Q: What does PBE+D3 give for ordered InAs$_{0.5}$Sb$_{0.5}$ (P3m1)?
A: The computed band gap is 0.0 eV.
Measurements on InAs0.5Sb0.5 (alloy, zinc blende, F-43m) find a band gap of 0.11 eV (film, 5 K, magneto-infrared transmission).

Q: What does DFT (LDA) give for SbBN$_2$ (R3m)?
A: The computed band gap is 0.0 eV.

Q: What does DFT-PBEsol give for Ga$_2$AlPAs$_2$ (I-4m2) (+1.5% [100] uniaxial strain)?
A: The computed band gap is 1.2 eV.

Q: What does DFT-HSE06 give for ScInN2 (P4/mmm)?
A: The computed band gap is 1.7 eV.